Simulation summary

In the lab, C6H11NO2 (P-1) shows a = 5.123, b = 6.374, c = 10.931 Å (293 K, X-ray diffraction, on the paper's own axes). C6H11NO2 (P-1) (+1.5% uniaxial strain along [010]) was studied in r2SCAN+D3(BJ), where its cell parameter a equals 5.047 angstrom, its cell parameter along the b axis equals 6.434 angstrom, its lattice parameter c equals 10.78 angstrom, its crystal density equals 1.406 g/cm3, its avg. NN distance rNN equals 1.106 angstrom and its shortest O nearest-neighbour distance equals 1.257 angstrom.